{"formula": "Mo3VN4", "sg": "P6_3mc, No. 186", "xc": "DFT (PBEsol)", "B0 [GPa]": 364}
{"formula": "Ga3Cr2Ti3O", "sg": "P6_3/mcm, No. 193", "xc": "DFT (r2SCAN)", "B0 [GPa]": 136}
{"formula": "FeSi (iron monosilicide)", "sg": "P2_1/c, No. 14", "xc": "DFT (r2SCAN)", "B0 [GPa]": 192, "expt.": "FeSi (B20, P213): bulk modulus 184.7 GPa (powder, 300 K, X-ray diffraction in diamond anvil cell)"}
{"formula": "CeCsSiSe4", "sg": "P2_12_12_1, No. 19", "xc": "r2SCAN+rVV10", "B0 [GPa]": 22}